In experiments on MoSi2 (I4/mmm), the highest zone-centre phonon is 440 cm⁻¹ (Raman scattering). SevenNet-l3i5 (machine-learned potential) gives β-MoSi2 (P6222) (remark: without LO-TO splitting) a highest Γ-point phonon frequency of 329 1/cm.

DFT-PBEsol gives Nb3 Sc1 (P2/m) (-1% axial strain in the [100] direction) a longest Nb bond length in the first coordination shell of 3.558 angstrom and an average Poisson strain of 0.388 %.

DFT-r2SCAN predicts that Co1 Ge3 Hf3 Pd2 (Amm2) (at the lattice parameters of Ti3CoPd2Ge3) has a DOS within ~0.2 eV of EF of 0.525 states/eV per atom.

DFT-PBE predicts that Al1 Ba2 O6 Ta1 (P4/mmm) (remark: doubtful) has a direction-averaged hole mass mh (harmonic mean) of 1.426 m_0.

LAK gives MnP-type FeAs (Pnma) (remark: doubtful) a DOS within ~0.2 eV of EF of 0.077 states/eV per atom.

As measured, PtFe (P4/mmm) has a volume of 13.70 Å³/atom (diffraction). EAM (force field) gives PtFe (R-3m) a mean atomic volume of 12.6 Å3/atom.

DFT-PBEsol gives Cu1 S4 Tl1 Y2 (Cmcm) a calculated energy band gap of 0.72 eV.

DFT-r2SCAN predicts that Co2 Ni1 Si6 (P-3m1) (under 8 GPa) has a unit-cell edge length a of 3.711 angstrom, a lattice parameter c of 9.142 angstrom, a crystal density of 5.254 g/cc, a nearest-neighbor distance averaged over all atoms of 2.256 angstrom, a distance from silicon to the closest atom in its first coordination shell of 2.238 angstrom and a longest Si bond length in the first coordination shell of 2.631 angstrom.

GFN1-xTB (tight binding) gives Al1 Ga1 P2 (P3m1) (biaxially strained by +2% in the (0001) plane) an energy relative to the unstrained structure of 8.191 meV/atom and an avg. in-plane stress (+ = tension) of 2.874 GPa.

PBE+D3(BJ) gives Pt2 Sn1 Te6 (P-3m1) (-1.6% axial strain in the [0001] direction) a mean atomic volume of 25.8 Å3/atom.

DFT-PBE gives Na2Li2SSe (R3m) (remark: doubtful) a direction-averaged hole mass mh (harmonic mean) of 0.805 m_0.

When unstrained CuF2 (P21/c) is measured, the volume is 11.57 Å³/atom (diffraction). r²SCAN+rVV10 gives CuF2 (Pbca) (-0.5% uniaxial strain along [100]) a mean atomic volume of 10.7 Å3/atom.

DFT-PBEsol predicts that a sheet of Re1 S1 Se1 has a DOS within ~0.2 eV of EF of 0.527 states/eV per atom.

DFT-PBE gives Hf1 Se8 Zr3 (P-4m2) (under 1 GPa) a calculated minimum vertical band gap of 0.311 eV.

DFT-r2SCAN gives Co2 Ni1 Te4 (Fd-3m) a mean atomic volume of 21.0 Å3/atom.

BLYP predicts that Ag2 Ga1 Te4 V1 (I-4) (+1% axial strain in the [001] direction) has a maximum local spin moment of 2.073 Bohr magnetons, an energy relative to the unstrained structure of -0.072 meV/atom and a uniaxial stress σ (positive in tension) of 0.200 GPa.